Computed values

La4Co3Zn in Pmm2
functional: GGA-PBEsol
average DOS within approximately ±0.2 eV of the Fermi level: 1.149 states/eV per atom
spin polarization near EF: -6.00 %
max. atomic spin moment ms: 0.504 μ_B

Cu4TeSeS6 in P1
functional: DFT-LDA
calculated direct band gap: 0.809 eV

HgZn7S7Se in P3m1
functional: Stillinger-Weber (force field)
volume: 20.7 A^3/atom

Zr27O49 in P3m1, biaxially strained by -0.8% in the (11-20) plane
functional: optPBE-vdW
remark: doubtful: the gap is so narrow that the bands may be crossed or inverted
calculated energy band gap: 0.13 eV

zinc-blende HgSe in F-43m
functional: r²SCAN
remark: doubtful
heat of formation: -0.24 eV per atom
observed: formation enthalpy -57 kJ/mol (α, 298.15 K, third-law evaluation, uncertainty 20, torsion-effusion vapour pressure)

Ba2ULi2S5 in C2/m
functional: HSE
max. atomic spin moment ms: 2.051 μ_B

Lu4Co2NiZn in R-3m, on the lattice of Sc4Co2NiZn
functional: HSE03
calculated energy band gap: 0.00 eV

BaNiO2 in P3_121
functional: rigid-ion Morse (force field)
modulus of rigidity (Hill average): 27.62 GPa
Young's modulus E in the Hill approximation: 73.72 GPa
elastic stiffness constant C11: 113.6 GPa
elastic stiffness constant C12: 62.71 GPa
elastic stiffness constant C13: 57.00 GPa
elastic stiffness constant C33: 93.04 GPa

N in C222_1, at 0.5 GPa
functional: HSE06+D3
calculated direct band gap: 9.615 eV
50th-percentile optical transition energy: 13.92 eV
observed: N2 (Pa-3): optical gap 8.5 eV (film, 6 K, VUV absorption)

K2NiF4-type Ca2GeO4 in I4/mmm, +1.5% [110] uniaxial strain, lateral dimensions fixed
functional: LC-ωPBE
calculated energy band gap: 10.49 eV

La2RhPt3Si4 in P-4m2
functional: PET-OMAD-S (machine-learned potential)
volume: 17.7 A^3/atom

TlH2N in P21/m, +1.5% biaxial strain in the (001) plane, other dimensions held
functional: r2SCAN-L
remark: doubtful: a control may not isolate what it is meant to, or may not be quite as described
average electron effective mass: 0.37 m_0

Ta2WVO8 in P3m1
functional: rev-vdW-DF2
remark: doubtful
volume: 11.7 A^3/atom

Hf2Pt2S3Se5 in Pm
functional: rev-vdW-DF2
50th-percentile optical transition energy: 2.421 eV

Ag2CuAl4 in R3m, -3% biaxial strain parallel to (0001), zero out-of-plane strain
functional: r²SCAN
strain energy: 22.58 meV atom⁻¹
average in-plane stress (tensile positive): -8.324 GPa

Li3AcBi2 in P-3m1
functional: MS0
remark: doubtful: the gap is so narrow that the bands may be inverted
average electron effective mass: 0.22 m_0

TiSe3 in Cmcm, biaxially strained by -2.4% in the (010) plane
functional: rev-vdW-DF2
volume: 20.7 A^3/atom

WNb2S6 in P-6m2, at 2 GPa
functional: PBEsol+DMFT
largest long-lived d-shell local moment in the paramagnetic state: 0.218 μ_B
largest instantaneous d-shell magnetic moment: 1.689 μ_B
quasi-particle mass in units of the bare band mass: 1.130

Rb2LaBiSe4 in P2/m, at 1 GPa
functional: RS-DDH
calculated direct band gap: 2.718 eV

LiAgGa2Se4 in I-4
functional: HISS
elastic stiffness constant C13: 42.00 GPa
elastic stiffness constant C33: 65.01 GPa
elastic stiffness constant C44: 29.80 GPa
Poisson's ratio (Voigt–Reuss–Hill average): 0.313
polycrystalline longitudinal elastic wave velocity vl: 3.957 km s⁻¹
transverse sound velocity vt of the polycrystalline aggregate: 2.066 km s⁻¹

CsKTeSe in P3m1
functional: MS1
heat of formation: -1.02 eV per atom

Zr3Ge4 in Cmcm
functional: r²SCAN
heat of formation: -0.69 eV per atom

ordered Ga0.5Al0.5N in Cm, biaxially strained by -2.4% in the (001) plane
functional: GLLB-SC
calculated energy band gap: 4.84 eV

Na2Sc2As2O in I4/mmm, +3.6% [001] uniaxial strain, lateral dimensions fixed
functional: v2-sregTM
average DOS within approximately ±0.2 eV of the Fermi level: 0.080 states/eV per atom